ilmenite NaSbO3 (space group #148) by HSE06 hybrid DFT -> calculated smallest valence-to-conduction band separation at the same k-point 4.86 eV; vs measured: band gap = 3.6 eV (ilmenite)
gamma′-V2O5 by HSE06 hybrid DFT -> calculated smallest valence-to-conduction band separation at the same k-point 3.31 eV; vs measured: V2O5 (Pmmn): smallest direct gap = 2.3 eV (powder, diffuse reflectance)